Simulation summary

Formula, Space group, Case, Method, Remark, Volume [Å³ per atom], observed
Nb3Sb, Pm-3n, +1.2% biaxial strain in the (110) plane, r2SCAN, -, 18.7, unstrained Nb3Sb (Pm-3n): volume 18.19 Å³/atom (diffraction)
Sc2InAlGaN5, No. 8, -, PET-MAD-S 1.6 (machine-learned potential), -, 10.6, -
GaSeF, No. 12, -, rVV10, -, 19.8, -
AlB2AsPSb, No. 8, -, HISS, -, 17.2, -
AgHg2InTe4, I-42m, -, LDA, -, 32.8, -
BaNi2Ge2O7, No. 139, -, HISS, not the ground state, 10.5, -
CoPdGe4, No. 166, -2% biaxial strain in the (0001) plane, PBEsol, -, 16.0, -
HgZn3Te4, No. 25, -, Stillinger-Weber (force field), -, 29.6, -